DFT results

Experiment gives Co (Fm-3m) a Debye temperature of 410 K (cubic). With RPBE, we obtain for Co in Fm-3m an elastic Debye temperature of 481.7 K.

Calculations on cubic perovskite BaGeO₃ in Pm3̄m (initialized in the C2/m phase) with DFT (PBEsol) yield a formation energy of -2.27 eV/atom.

Calculations on defect chalcopyrite CdGa2Te4 in I-4 with DFT (PBE) yield a hole mass (harmonic mean over directions) of 0.217 m_e.

With PET-MAD-S 1.6+D3(BJ) (machine-learned potential), we obtain for tetragonal AlPS₄ in P4̄2c (remark: without LO-TO splitting) a highest zone-center phonon of 591 cm-1.

Calculations on tetragonal Mg₂GeZnS₄ in P4mm (shear strain of +1.5% between the [100] and [001] directions) with r2SCAN meta-GGA yield a shear stress of 0.655 GPa.

With DFT (PBEsol), we obtain for Cu2SnS3 in Cm a density of states within about 0.4 eV of the Fermi level of 0.353 states/eV per atom.

With DFT-LDA, we obtain for orthorhombic ordered Zr₀.₂₅Ti₀.₇₅S₂ in C222 ((001) in-plane biaxial strain of -0.5%) a density of states within about 0.4 eV of the Fermi level of 0.259 states/eV per atom.

Calculations on Cd2Zr2P3Cl3 in C2/m (on the lattice of Cd2Ti2P3Cl3) with PBE+D3(BJ) yield a mean distance to the nearest neighbour of 2.545 Å and a mean distance from the Zr site to its 4 nearest neighbours of 2.515 Å.

Calculations on orthorhombic CaAg in Cmcm ((001) in-plane biaxial strain of +1%) with DFT (PBE) yield a density of states within about 0.2 eV of the Fermi level of 0.595 states/eV per atom, a mean Fermi velocity of 5.540 10⁵ m/s, an energy relative to the unstrained cell of 0.702 meV/atom and a mean in-plane stress, positive in tension of 0.505 GPa.

Calculations on ilmenite NaBiO3 in R-3 (+1.8% shear strain between [11-20] and [1-100]) with PBE+D3 (remark: doubtful) yield a hole mass (harmonic mean over directions) of 7.335 m_e.

Calculations on MoReS2Te2 in P-6m2 with DFT-LDA (remark: doubtful: it includes the strain energy of another functional's geometry) yield a formation energy of -0.34 eV/atom.

With DFT (PBE), we obtain for rhombohedral Mn₂PCl in R3̄m (external pressure of 1.5 GPa) a volume of 17.4 Å³/atom.

Calculations on orthorhombic ordered W₀.₂₅Mo₀.₇₅ in Cmmm (-3% uniaxial strain parallel to [010]) with PET-OMAD-S (machine-learned potential) yield a volume of 15.3 Å³/atom.

Calculations on orthorhombic ordered RuCl₁.₅Br₁.₅ in Amm2 with vdW-DF-C09 yield a volume of 22.4 Å³/atom.

Calculations on monoclinic ordered Ga₀.₅In₁.₅O₃ in Pm (+1% uniaxial strain parallel to [100]) with optB88-vdW (remark: doubtful) yield a hole mass (harmonic mean over directions) of 2.116 m_e.

In the lab, unstrained MoTe2 (P63/mmc) shows a volume of 24.96 Å³/atom (diffraction). With PBE+D3(BJ), we obtain for MoTe2 in P21/m (+2% biaxial strain in the (001) plane) a volume of 24.8 Å³/atom.

As measured, Cu2MnSnTe4 (tetragonal, I-42m) at ambient pressure has a = 6.049, c = 12.098 Å. With DFT (PBEsol), we obtain for tetragonal Cu₂MnSnTe₄ in I4̄2m (external pressure of 4 GPa) a lattice constant a of 5.947 Å, a lattice constant c of 11.90 Å, a density of 6.399 g/cm³, a mean distance to the nearest neighbour of 2.537 Å and a mean distance from the Sn site to its 4 nearest neighbours of 2.781 Å.

With DFT (PBEsol), we obtain for monoclinic CdZn₂O₃ in Cm a volume of 13.1 Å³/atom.

Calculations on tetragonal ordered Hf₀.₄Zr₀.₆N in I4/mmm with rSCAN yield a calculated band gap of 0.00 eV.

Experiment gives GaN (Fm-3m) a bulk modulus of 208 GPa (rock salt, high-pressure phase, bulk sample, high-pressure X-ray diffraction). With GFN1-xTB (tight binding), we obtain for rock-salt GaN in Fm-3m a bulk modulus of 110 GPa.

Measurements on unstrained BaMnO3 (hexagonal, P63/mmc) find a = 5.699, c = 4.815 Å. Measurements on unstrained BaMnO3 (β, hexagonal, P63/mmc) find a density of 6.11 g/cm³ (X-ray density). Calculations on 2H-BaMnO₃ in P6₃/mmc ((0001) in-plane biaxial strain of +0.75%) with DFT (PBEsol) yield a lattice constant a of 5.705 Å, a lattice constant c of 4.864 Å, a density of 5.821 g/cm³, a mean distance to the nearest neighbour of 2.099 Å, a shortest distance from Mn to its first shell of neighbours of 1.909 Å and a longest distance from Mn to its first shell of neighbours of 1.909 Å.

Calculations on hexagonal ordered Ta₀.₇₅Nb₀.₂₅C in P6̄m2 with r2SCAN meta-GGA yield a volume of 13.1 Å³/atom.

As measured, ZnS (P63mc) has a volume of 19.81 Å³/atom (4-layer polytype, diffraction). Calculations on 4H-ZnS (initial space group P63mc, form 2) with DFT (PBE) yield a volume of 20.6 Å³/atom.

With PET-OMat-S (machine-learned potential), we obtain for hexagonal Sc₂Ni₂N₃Br₃ in P6̄m2 a volume of 16.7 Å³/atom.